First-principles data

Within DFT (PBE), TaNbN2 in P4/mmm, tetragonal (remark: doubtful) is found to have a mean density of states in a window of roughly ±0.2 eV centred on E_F of 0.455 states/eV per atom and a Fermi velocity averaged over the Fermi surface of 8.005 10⁵ m/s.

Al2AsSb in P-4m2, tetragonal was studied in DFT-LDA, where its polycrystalline transverse sound velocity equals 2.976 km/s and its Debye temperature derived from elastic moduli equals 335.8 K.

CdGa2SnO6 in P-3m1 was studied in r2SCAN+D3(BJ), where its theoretical density equals 6.421 g/cm^3, its mean distance to the closest neighbouring atom equals 1.957 Å, its lattice constant a equals 3.227 Å, its cell parameter along the c axis equals 13.38 Å and its average Ga-site bond length (4 nearest neighbors) equals 1.902 Å.

Measurements on Cu2ZnGeSe4 (I-42m) find a volume of 21.73 Å³/atom (diffraction). stannite copper zinc germanium selenide in I-42m, tetragonal was studied in PET-MAD-S 1.6 (machine-learned potential), where its mean atomic volume equals 22 Å3/atom.

TaWSe4 in P-6m2, hexagonal ((0001) biaxial strain, ε = +0.5%) was studied in rev-vdW-DF2, where its mean atomic volume equals 22 Å3/atom.

HfMoO4 in P21/c, monoclinic was studied in r2SCAN meta-GGA, where its mean density of states in a window of roughly ±0.4 eV centred on E_F equals 0.190 states/eV per atom, its spin polarization ratio near the Fermi energy equals 99.24 % and its maximum site-projected spin moment equals 1.737 μ_B.

Within r2SCAN meta-GGA, sodium bromide in Fm-3m, cubic (keeping the NaCl lattice) is found to have a mean distance to the closest neighbouring atom of 2.797 Å and an average Br-site bond length (6 nearest neighbors) of 2.797 Å.

pyrite-type magnesium ditelluride ((111) biaxial strain, ε = -1.5%) was studied in PET-OMat-S+D3(BJ) (machine-learned potential), where its strain energy E_s equals 3.693 meV per atom and its mean biaxial stress (tension positive) equals -1.414 GPa.

Within r2SCAN meta-GGA, Ti6AlSiC4 in P-6m2 (+2% biaxial strain in the (0001) plane) (remark: doubtful: the average over energy may be far from the value at the Fermi level itself, and can even change the other way) is found to have a mean density of states in a window of roughly ±0.4 eV centred on E_F of 0.298 states/eV per atom.

Within PET-OMat-S (machine-learned potential), Ni4AgCuIn2 in Pm, monoclinic is found to have a G_Hill of 41.82 GPa and a VRH-averaged elastic modulus E of 113.4 GPa.

Within r2SCAN meta-GGA, Ga6AlP2As5 in R3m, rhombohedral (uniaxial [0001] strain of +1%) is found to have an electron effective mass of 0.09 m_0.

Cs2SnI6 in Fm-3m was studied in r2SCAN+SOC, where its longitudinal sound velocity v_l (polycrystalline) equals 1.941 km/s, its polycrystalline transverse sound velocity equals 1.083 km/s and its Debye temperature derived from elastic moduli equals 100.0 K.

TiTa8AlC6 in P-6m2, hexagonal was studied in r2SCAN meta-GGA, where its net spin moment equals 0.1 Bohr magnetons per atom.

Measurements on unstrained Cs2O (R-3m) find a smallest direct gap of 2.2 eV (powder, 4.2 K, optical absorption). Within r2SCAN meta-GGA, anti-CdCl2-type Cs2O in R-3m (-1.2% biaxial strain in the (0001) plane) is found to have a theoretical lowest direct bandgap of 1.873 eV.

Experiment gives unstrained Si3N4 (P63/m) a volume of 10.39 Å³/atom (200 K, diffraction). Within GFN1-xTB (tight binding), beta-silicon nitride ((0001) biaxial strain, ε = +2.4%) is found to have a mean atomic volume of 12 Å3/atom.

Al3GaS6 in R3 was studied in DFT (PBE), where its theoretical lowest direct bandgap equals 2.071 eV.

Within DFT (PBEsol), MnCoB2 in P21/m, monoclinic is found to have a mean density of states in a window of roughly ±0.2 eV centred on E_F of 0.661 states/eV per atom, a spin polarization ratio near the Fermi energy of -45.43 % and a maximum site-projected spin moment of 1.502 μ_B.

Within DFT (PBE), MgZnIn4O8 in F-43m, cubic is found to have a mean atomic volume of 13 Å3/atom.

Within DFT (PBEsol), MgGeZn2O4 in Pm, monoclinic (keeping the MgCdZn2O4 lattice) is found to have a theoretical lowest direct bandgap of 1.915 eV.

vanadium(V) oxyfluoride in P21/c, monoclinic ((010) biaxial strain, ε = +0.75%) was studied in PBE+D3(BJ), where its strain energy E_s equals -0.141 meV per atom and its mean biaxial stress (tension positive) equals 0.288 GPa.

Within DFT-LDA, AuIn3Sn4 in C2/m, monoclinic is found to have a mean density of states in a window of roughly ±0.2 eV centred on E_F of 0.474 states/eV per atom.

Experiment gives HfS2 (P-3m1) a density of 6.03 g/cm³. Within r2SCAN+D3(BJ), hafnium disulfide in P63mc, hexagonal is found to have a theoretical density of 5.985 g/cm^3, a mean distance to the closest neighbouring atom of 2.534 Å, a lattice constant a of 3.622 Å and an average Hf-site bond length (6 nearest neighbors) of 2.534 Å.

Within HSE06@PBE, HZO in P21, monoclinic is found to have a theoretical lowest direct bandgap of 5.696 eV.

Zr2WMoS8 in Pm, monoclinic was studied in DFT-LDA (remark: doubtful: it includes the strain energy of another functional's geometry), where its formation energy from the elements equals -1.3 eV/atom.

CoNi3Si8 in Cmmm, orthorhombic (uniaxial [001] strain of +1%) was studied in GFN1-xTB (tight binding), where its mean atomic volume equals 15 Å3/atom.

TaMoSe4 in P-6m2 was studied in rev-vdW-DF2, where its formation energy from the elements equals -0.7 eV/atom.

Within DFT-LDA, L12 Pt3In in Pm-3m, cubic is found to have a mean density of states in a window of roughly ±0.2 eV centred on E_F of 0.743 states/eV per atom and a Fermi velocity averaged over the Fermi surface of 3.961 10⁵ m/s.

Within DFT-LDA, ilmenite-type zinc metastannate ((0001)-plane biaxial strain: +3%, cell clamped out of plane) (remark: doubtful) is found to have a hole conductivity effective mass (directional harmonic mean) of 2.722 m_0.

BeCd3S2Se2 in P3m1, trigonal ((11-20) biaxial strain, ε = +1%) was studied in DFT (PBE), where its electron effective mass equals 0.13 m_0.

Hf2Ta5N7 in C2/m was studied in r2SCAN+SOC, where its mean density of states in a window of roughly ±0.4 eV centred on E_F equals 0.341 states/eV per atom.

TiWAs2 in Imm2, orthorhombic ((010) biaxial strain, ε = +1%) was studied in DFT (PBEsol), where its lattice constant a equals 3.362 Å, its b lattice parameter equals 3.358 Å, its cell parameter along the c axis equals 11.51 Å, its theoretical density equals 9.752 g/cm^3, its mean distance to the closest neighbouring atom equals 2.545 Å and its shortest bond length from As to its first coordination sphere equals 2.539 Å.

Within DFT (PBEsol), CaBaZr2O6 in P4/mmm, tetragonal is found to have a formation energy from the elements of -3.3 eV/atom.